calcium zirconium nitride CaZr₃N₄ (space group P6₃/mmc) by r²SCAN → shear modulus of elasticity 142 GPa, Young's modulus 349 GPa, lateral contraction ratio ν 0.23, crystallographic density D_x 6.08 g/cc, bulk modulus under hydrostatic loading 211 GPa, universal anisotropy index A^U 0.04
Tm-Pt-Al compound TmPtAl (space group Pnma) by r²SCAN → shear modulus of elasticity 43.1 GPa, Young's modulus 116 GPa, lateral contraction ratio ν 0.35, crystallographic density D_x 11.4 g/cc, bulk modulus under hydrostatic loading 128 GPa, universal anisotropy index A^U 0.85
nickel niobium oxide NiNb₂O₆ (space group P321) by r2SCAN+U → shear modulus of elasticity 93.6 GPa, Young's modulus 243 GPa, lateral contraction ratio ν 0.30, crystallographic density D_x 5.71 g/cc, bulk modulus under hydrostatic loading 198 GPa, universal anisotropy index A^U 0.12
barium silver antimonide BaAg₆Sb₂ (space group P4/mmm) by r²SCAN → shear modulus of elasticity 16.6 GPa, Young's modulus 45.3 GPa, lateral contraction ratio ν 0.36, crystallographic density D_x 8.06 g/cc, bulk modulus under hydrostatic loading 54.6 GPa, universal anisotropy index A^U 2.7
manganese iron phosphide MnFe₃P₄ (space group Pm) by r²SCAN → shear modulus of elasticity 132 GPa, Young's modulus 310 GPa, lateral contraction ratio ν 0.17, crystallographic density D_x 6.23 g/cc, bulk modulus under hydrostatic loading 155 GPa, universal anisotropy index A^U 0.32
scandium niobium carbide ScNb₃C₄ (space group Cmmm) by r²SCAN → shear modulus of elasticity 205 GPa, Young's modulus 492 GPa, lateral contraction ratio ν 0.20, crystallographic density D_x 6.74 g/cc, bulk modulus under hydrostatic loading 276 GPa, universal anisotropy index A^U 0.08
europium silver antimonide EuAgSb (space group P6₃/mmc) by r2SCAN+rVV10 → shear modulus of elasticity 32.8 GPa, Young's modulus 81.3 GPa, lateral contraction ratio ν 0.24, crystallographic density D_x 8.01 g/cc, bulk modulus under hydrostatic loading 45.9 GPa, universal anisotropy index A^U 0.67; vs expt.: shear modulus = 30.4 GPa (hexagonal, Ag site fully occupied, ceramic, ultrasonic sound velocities), Young's modulus = 75.5 GPa (hexagonal, Ag site fully occupied, ceramic, ultrasonic sound velocities), Poisson's ratio = 0.24 (polycrystal, from ultrasonic longitudinal and shear sound speeds), bulk modulus = 48.9 GPa (hexagonal, Ag site fully occupied, ceramic, ultrasonic sound velocities)
CaLaMnCrO6 (space group Pc) by r2SCAN+U → shear modulus of elasticity 105 GPa, Young's modulus 266 GPa, lateral contraction ratio ν 0.27, crystallographic density D_x 5.73 g/cc, bulk modulus under hydrostatic loading 191 GPa, universal anisotropy index A^U 0.03
Zr-Ag-Zn-In compound ZrAgZnIn (space group Pmmm) by r²SCAN → shear modulus of elasticity 38.2 GPa, Young's modulus 102 GPa, lateral contraction ratio ν 0.33, crystallographic density D_x 8.25 g/cc, bulk modulus under hydrostatic loading 99.2 GPa, universal anisotropy index A^U 3.1
zirconium boride ZrB (space group R3̄m) by r²SCAN → shear modulus of elasticity 92.1 GPa, Young's modulus 231 GPa, lateral contraction ratio ν 0.25, crystallographic density D_x 6.09 g/cc, bulk modulus under hydrostatic loading 155 GPa, universal anisotropy index A^U 2.5; vs expt.: ZrB (NaCl type, Fm-3m): density = 6.5 g/cm³
HfNBr (space group Pmmn) by r2SCAN+rVV10 → shear modulus of elasticity 32.9 GPa, Young's modulus 79.5 GPa, lateral contraction ratio ν 0.21, crystallographic density D_x 7.18 g/cc, bulk modulus under hydrostatic loading 29.3 GPa, universal anisotropy index A^U 6.0
C8H9NO2S (space group P-1) by r2SCAN+rVV10 → shear modulus of elasticity 7.2 GPa, Young's modulus 19.1 GPa, lateral contraction ratio ν 0.32, crystallographic density D_x 1.54 g/cc, bulk modulus under hydrostatic loading 15.1 GPa, universal anisotropy index A^U 2.3
Zr-Ta-Ru compound Zr₃TaRu₄ (space group R3̄m) by r²SCAN → shear modulus of elasticity 82.8 GPa, Young's modulus 219 GPa, lateral contraction ratio ν 0.32, crystallographic density D_x 10.6 g/cc, bulk modulus under hydrostatic loading 209 GPa, universal anisotropy index A^U 0.16
Sr-Ni-In compound SrNi₂In₅ (space group Immm) by r²SCAN → shear modulus of elasticity 35.5 GPa, Young's modulus 90.4 GPa, lateral contraction ratio ν 0.27, crystallographic density D_x 7.32 g/cc, bulk modulus under hydrostatic loading 65.0 GPa, universal anisotropy index A^U 0.21
neodymium iridium silicide NdIrSi₃ (space group I4mm) by r²SCAN → shear modulus of elasticity 70.0 GPa, Young's modulus 179 GPa, lateral contraction ratio ν 0.28, crystallographic density D_x 7.89 g/cc, bulk modulus under hydrostatic loading 134 GPa, universal anisotropy index A^U 0.03
Heusler ScPd2Sn (space group Fm-3m) by r²SCAN → shear modulus of elasticity 37.6 GPa, Young's modulus 103 GPa, lateral contraction ratio ν 0.37, crystallographic density D_x 8.94 g/cc, bulk modulus under hydrostatic loading 137 GPa, universal anisotropy index A^U 2.5